Computed values

Ruddlesden-Popper barium orthostannate, +3% shear strain between [001] and [100] by DFT-LDA => theoretical smallest direct gap 2.959 eV
Si7C in P-4m2, +1% biaxial strain in the (001) plane by optB88-vdW => density of states within about 0.2 eV of the Fermi level 0.027 states/eV per atom, energy relative to the unstrained cell 2.048 meV/atom, mean in-plane stress, positive in tension 1.771 GPa
orthorhombic calcium thiogallate in Cccm, orthorhombic by PET-MAD-S 1.6 (machine-learned potential) => energy of formation -1.3 eV per atom
PdCu4Sb in F-43m, +2.25% shear strain between [001] and [110] by DFT-LDA => theoretical band gap 0.0 eV
monoclinic Cd₂Sn₂As₂BiSb in C2, monoclinic by PBEsol+D3(BJ) (remark: doubtful: it includes the strain energy of another functional's geometry) => energy of formation 0.1 eV per atom
InNbO4 in P2/c, +1.5% shear strain between [100] and [010] by CAM-B3LYP (remark: without LO-TO splitting) => top optical phonon 839 cm⁻¹ [experimental value: unstrained InNbO4 (P2/c): highest zone-centre phonon = 817 cm⁻¹ (powder, Raman spectroscopy)]
TiNi2Pb in Fm-3m by DFT (PBEsol) => volume 14 Å³ per atom
PtPd2Ga in P4/mmm by r²SCAN+SOC => volume 15 Å³ per atom